First-principles data

[evGW0@r2SCAN] Pb2ZrTiO6 [P4/mmm, tetragonal]: calculated band gap = 2.79 eV
[HSE] InSb [Pmna, orthorhombic]: density of states within about 0.4 eV of the Fermi level = 0.443 states/eV per atom
[r²SCAN] PtCoO2 delafossite: lattice constant a = 2.822 Å, lattice constant c = 17.80 Å, density = 11.61 g/cm³, mean distance to the nearest neighbour = 1.921 Å, shortest distance from O to its first shell of neighbours = 1.894 Å, longest distance from O to its first shell of neighbours = 2.000 Å [lab value: a = 2.82, c = 17.8 Å (delafossite)]
[AM05] Lu2GeO2 [I4/mmm, tetragonal]: calculated band gap = 0.00 eV
[HSE] Ag2BrI [P4/mmm, tetragonal]: calculated smallest direct gap = 3.446 eV
[r2SCAN+D3(BJ)] TiPtS4 [P2/m, monoclinic]: formation energy = -0.97 eV per atom
[GLLB-SC] Ba3SnS4 [Pmm2, orthorhombic]: mean electron effective mass = 0.66 electron masses
[SevenNet-0 (machine-learned potential)] Sc4CGa2 [I4/mmm, tetragonal]: volume = 20.1 Å³ per atom
[GGA-PBEsol] GdNbO4 [C2/c], +3% biaxial strain in the (001) plane: net magnetic moment = 1.17 μB per atom
[HSE] Ta2CrCu [P4/mmm]: density of states within about 0.2 eV of the Fermi level = 0.700 states/eV per atom, mean Fermi velocity = 3.531 10⁵ m/s, shear modulus (Hill average) = 52.60 GPa, Young's modulus (Hill average) = 145.5 GPa, elastic constant C11 = 328.1 GPa, elastic constant C12 = 160.4 GPa
[OFR2] Rb2MoOCl5 [I4mm, tetragonal], (110)-plane biaxial strain: -1%: largest spin moment on one atom = 0.832 μB
[PBEsol+SOC] TaFeIrNi [Pmmm, orthorhombic]: net magnetic moment = 0.40 μB per atom
[HSE06+D3] C4Cl4S3 [P-1, triclinic], (001)-plane biaxial strain: +0.75%: lattice constant a = 7.933 Å, lattice constant b = 8.126 Å, lattice constant c = 8.775 Å, density = 1.886 g/cm³, mean distance to the nearest neighbour = 1.645 Å, shortest distance from Cl to its first shell of neighbours = 1.682 Å
[evGW@r2SCAN] Mg4SeSTe2 [C2, monoclinic]: calculated band gap = 4.27 eV
[r2SCAN+D3(BJ)] C8H12Cl4N4O2V2 [P-1, triclinic]: largest spin moment on one atom = 0.734 μB
[r²SCAN] In3P2Sb [I4/mmm, tetragonal]: volume = 23.4 Å³ per atom
[r2SCAN+rVV10] Ti4IrNi3 [R-3m, rhombohedral], (0001)-plane biaxial strain: +0.8%: volume = 13.7 Å³ per atom
[vdW-DF-C09] Cu9ZnGa2 [P4/mmm, tetragonal] (remark: doubtful: it includes the strain energy of another functional's geometry): formation energy = -0.09 eV per atom
[GGA-PBEsol] Nb2CrMn3Ni6 [C2/m, monoclinic] (remark: doubtful): formation energy = -0.14 eV per atom
[r²SCAN] In6P3BiSb2 [P3m1, trigonal]: formation energy = -0.20 eV per atom
[mBJ] SnGe3Se3Te [Amm2, orthorhombic], +2% biaxial (100) strain at constant perpendicular cell length: median energy of the optical transitions = 2.096 eV
[mBEEF] Ti5In [Cmmm, orthorhombic], uniaxial strain ∥ [010]: -0.75%: calculated band gap = 0.00 eV
[r²SCAN] Hg2Mg3S4Se [R3m, rhombohedral], +1.5% [11-20]/[0001] shear strain: mean electron effective mass = 0.16 electron masses
[PET-OMat-S (machine-learned potential)] Ba2SnBi5 [I4mm, tetragonal] (remark: without LO-TO splitting): highest zone-center phonon frequency = 104 cm⁻¹